1. orthorhombic Ga3P2As in Imm2, -2.4% uniaxial strain parallel to [001]: PBE lattice parameter a 3.978 angstrom, b 11.93 angstrom, lattice parameter c 5.448 angstrom, theoretical density 4.445 g/cm3, average nearest-neighbor distance 2.390 angstrom, shortest P–X distance (X in the first shell) 2.377 angstrom
2. rock salt gallium mononitride, -0.8% uniaxial strain parallel to [111]: PBE atomic volume 9.7 Å³/atom [observed: unstrained GaN (P63mc): volume = 11.52 Å³/atom (diffraction)]
3. orthorhombic CaSrTi2O6 in Amm2: LDA atomic volume 11.3 Å³/atom
4. Zn2SSe in Ima2: AM05 configurational energy (P-4m2 ordering taken as zero) 1.431 meV atom⁻¹
5. tetragonal tungsten silicide in I4/mmm, -1.5% (001) biaxial strain: PBEsol strain perpendicular to the (001) plane 0.596 %
6. tetragonal BaSrZrTiO6 in P4/nmm: AM05 (remark: doubtful: it includes the strain energy of another functional's geometry) configurational energy (F-43m ordering taken as zero) -3.732 meV atom⁻¹
7. CuAlCl4 in P-42c, -0.5% uniaxial strain along [001]: PBE+D3(BJ) atomic volume 23.7 Å³/atom [observed: unstrained CuAlCl4 (Pna21): volume = 25.06 Å³/atom (293 K, diffraction)]
8. cubic FePb2TaO6 in Fm-3m: LDA (VWN)+U (remark: doubtful) maximum atom-resolved spin moment 4.242 μB [observed: FePb2TaO6 (alloy, R3m): ordered moment = 3.08 μB (for Fe, 10 K, neutron powder diffraction)]
9. cubic barium metastannate in Pm-3m, -1% uniaxial strain parallel to [111]: rigid-ion Morse (force field) atomic volume 14.0 Å³/atom [observed: unstrained BaSnO3 (Pm-3m): volume = 13.87 Å³/atom (diffraction)]
10. HfTi5C3N3 in Pm, +4.5% shear strain between [001] and [010]: PBE average nearest-neighbor distance 2.116 angstrom, shortest N–X distance (X in the first shell) 2.089 angstrom, longest N–X distance (X = first-shell neighbor) 2.264 angstrom
11. W2MoO9 in P4/mmm, at 6 GPa: PBE volume strain ε_V -2.499 %
12. monoclinic CSi11 in C2: GFN1-xTB (tight binding) (remark: doubtful) electron band mass 0.52 m_0
13. Na6O2ClBr in P4/mmm: PBE theoretical density 2.474 g/cm3, average nearest-neighbor distance 2.471 angstrom, lattice parameter a 4.575 angstrom, lattice parameter c 9.150 angstrom, average nearest-neighbor distance at the 2-coordinate Na site 2.287 angstrom
14. β-Hg2MoO4 in P21/c, +2.4% uniaxial strain along [001]: r2SCAN+D3(BJ) direction-averaged hole mass m_h (harmonic mean) 0.823 m_0, ΔE vs. the undeformed cell 0.591 meV atom⁻¹, uniaxial stress (tension positive) 0.506 GPa
15. beta-stannous selenide, +1.6% uniaxial strain parallel to [001]: rev-vdW-DF2 longest Sn–X distance (X = first-shell neighbor) 3.036 angstrom, strain averaged over the two transverse directions -0.465 %
16. B1-MoN in Fm-3m: PET-OMAD-S (machine-learned potential) (remark: doubtful: the cell is unstable against strain in DFT) C11 497.0 GPa, C12 163.8 GPa, C44 -23.15 GPa